Simulation summary

Compound; Space group; System; Method; Remark; Result; experiment
fluorite-type H2Ti; -; -; r2SCAN meta-GGA; -; calculated bandgap 0.00 eV; band gap 0 eV (metallic, no gap)
rhombohedral CoGe2Si2Ta; R3m, rhombohedral; -; MACE-MPA-0 (machine-learned potential); without LO-TO splitting; highest-frequency Γ mode without LO–TO splitting 409 cm-1; -
zinc-blende SiSn; -; Pmm2 atomic arrangement with 100% mixed pairs; PET-OMat-S (machine-learned potential); -; mean atomic volume 28.0 Å^3/atom; -
rhombohedral InKS2; R-3m, rhombohedral; -; GW (G₀W₀@PBEsol); -; calculated minimum direct band gap 3.183 eV; -
tetragonal Ga3Ru; P4_2/mnm, tetragonal; -; r2SCAN meta-GGA; -; mean atomic volume 17.6 Å^3/atom; volume 17.56 Å³/atom (diffraction)
perovskite NiO3Tm; Pnma, orthorhombic; -; PBE+U; -; heat of formation -2.54 eV per atom; -
LaAgOS; P3m1; +1.2% uniaxial strain along [1-100]; DFT (PBE); -; mean atomic volume 22.7 Å^3/atom; unstrained LaAgOS (P4/nmm): volume 18.74 Å³/atom (diffraction)
HfTi2SiO8; Pm; -1.5% uniaxial strain along [010]; DFT (PBEsol); -; mean atomic volume 10.2 Å^3/atom; -
rhombohedral CoSi4V; R-3m, rhombohedral; -; SevenNet-l3i5 (machine-learned potential); -; heat of formation -0.38 eV per atom; -
Mg3PbO4; I4mm; -; rev-vdW-DF2; -; mean atomic volume 12.1 Å^3/atom; -
Sr2RuTaO6; P4/mmm; -; r2SCAN meta-GGA; -; "electronic DOS in a window of about ±0.2 eV centered on the Fermi energy 0.187 states/eV per atom; spin polarization ratio near the Fermi energy -81.39 %; maximum site-projected spin moment 0.819 Bohr magnetons"; -
rhombohedral GeSi2Sn; R3m, rhombohedral; -; r2SCAN meta-GGA; -; calculated minimum direct band gap 0.159 eV; -
trigonal CaMgO3Zn; P3m1, trigonal; -; MACE-MPA-0 (machine-learned potential); -; heat of formation -2.33 eV per atom; -
trigonal GeMg2O4; P-3m1, trigonal; +0.5% (0001) biaxial strain; MACE-MPA-0 (machine-learned potential); -; mean atomic volume 11.5 Å^3/atom; unstrained GeMg2O4 (Fd-3m): volume 10.01 Å³/atom (diffraction)
tetragonal Cu2Sb; P4/nmm, tetragonal; +0.75% (001) biaxial strain; DFT (PBE); -; lattice strain Δd/d_0 of the (001) planes -0.648 %; -
trigonal S5Se3W2Zr2; P3m1, trigonal; in the unit cell of W2Mo2S5Se3; rev-vdW-DF2; -; electronic DOS in a window of about ±0.4 eV centered on the Fermi energy 0.301 states/eV per atom; -